Simulation summary

| Compound | Space group | Case | observed | Method | Remark | Result |
|---|---|---|---|---|---|---|
| metaarsenous acid | Pna2₁ | - | - | HSE | - | volume 17.4 Å³/atom |
| Sr₂₄Hf₃SiO₃₂ | Pm-3m | - | - | HSE | - | computed band gap 4.24 eV |
| CsTlO₂ | R-3m | - | - | vdW-DF-cx | - | formation energy -1.06 eV/atom |
| (10-10)-oriented LiNiBi₂ surface | P-3m1 | no spin | - | r²SCAN | - | surface energy 0.62 J/m2 |
| (112)-oriented Pt₅ZnP surface | P4/mmm | - | - | r²SCAN | - | surface energy 1.57 J/m2 |
| Hf₄InN | P2/m | - | - | GGA-PBEsol | - | volume 18.3 Å³/atom |
| (21-31)-oriented La₇Pd₃ surface | P6₃mc | - | - | r²SCAN | - | surface energy 0.90 J/m2 |
| SrAl₃ | P6₃/mmc | - | - | r²SCAN | - | volume 21.9 Å³/atom |
| Lu₇Y₈InO₁₆(O₂)₈ | Cm | - | - | HSE | - | computed band gap 5.31 eV |
| (211)-oriented GdTl surface | P4/mmm | - | - | r²SCAN | - | surface energy 0.94 J/m2 |
| Pd₅TlSi | P4/mmm | - | - | r²SCAN | - | mean energy of a set of vacancies 0.97 eV |
| Sc₂NiAg | P4/mmm | - | - | r²SCAN | - | formation energy -0.36 eV/atom |
| ZnMnSi₂O₆ | C2/c | - | - | HSE | - | computed band gap 3.98 eV |
| (210)-oriented Hf₆Rh₇Ga₁₆ surface | Fm-3m | - | - | r²SCAN | - | surface energy 1.64 J/m2 |
| Be₈GeSi₇As₄P₁₂ | P1 | - | - | HSE | - | volume 17.2 Å³/atom |
| Y₂AuGe | Amm2 | - | - | r²SCAN | - | bulk modulus 87 GPa |
| Ag₂In₂Se₃S | C2 | Li interstitial defect (Liᵢ) | - | the study of a defect (r²SCAN+rVV10, against HSE06's band edges) | - | defect's formation energy in mid-gap, under the growth that favours it 0.66 eV; interstitial's formation energy in mid-gap, from its element -1.59 eV |
| diyttrium carbide electride | - | compare: elements | band gap 0 eV (metallic, no gap) | DFT-LDA | - | computed band gap in LDA 0.00 eV |
| NdRh₆Sb₄ | P-6m2 | - | - | r²SCAN | - | volume 18.3 Å³/atom |
| Cs₂Au₃Bi₅ | Ibam | - | - | r²SCAN+rVV10 | - | formation energy -0.23 eV/atom |
| MgZnSeS | P3m1 | - | - | r²SCAN+U, scaled to measurement | - | energy of Mn²⁺'s emission from r2SCAN+U 2.34 eV |
| BaMn3O6 | P21/c | - | - | r²SCAN | - | largest atomic moment 3.17 μB; magnetisation 0.00 T; lead of parallel spins over the best other order -63 meV per magnetic atom |
| Y₇Cu₂Te₂ | Imm2 | - | - | HSE | - | volume 27.4 Å³/atom |
| Hg₂Mo₂O₇ | P-1 | - | - | r²SCAN | - | electronic permittivity by r2SCAN 5.40 |
| (211)-oriented fcc platinum surface | - | - | Pt (Fm-3m): work function 5.64 eV (polycrystal, photoelectric effect) | r²SCAN | - | work function 5.61 eV |
| Bi₂Te₂S | Pnma | - | Bi2Te2S (R-3m): band gap 0.22 eV (polycrystal, from the Seebeck coefficient against temperature) | HSE | - | computed least direct gap 0.95 eV |
| Ba2Nb5O9 | P4/mmm | (001) surface | - | RPBE | on the BaO side of (001), N next to Ba, H to Ba and O | barrier to splitting gaseous NH3 in RPBE 0.19 eV; barrier to splitting adsorbed NH3 in RPBE 0.68 eV; transition-state energy for splitting NH3 in RPBE 0.19 eV |
| (01-15)-oriented Er₂GaAl₃ surface | R-3m | - | - | r²SCAN | - | surface energy 1.39 J/m2 |
| calcium indate | Pnma | - | - | HSEsol | - | formation energy -2.13 eV/atom |
| WIn₁₆Ga₁₅Sb₃₂ | I-4m2 | - | - | r²SCAN+rVV10 | - | formation energy -0.13 eV/atom |
| RuTaO₄ | I4₁md | element: Ru | - | PBEsol+U+V | - | mean U by linear response 5.90 eV; mean V to the ligands by linear response 1.26 eV; d share of the valence-band top by PBEsol+U+V 39 % |
| AgCNO | Cmcm | - | optical gap 4.0 eV (optical) | HSE | - | computed least direct gap 3.46 eV; computed band gap with spin-orbit coupling 3.18 eV |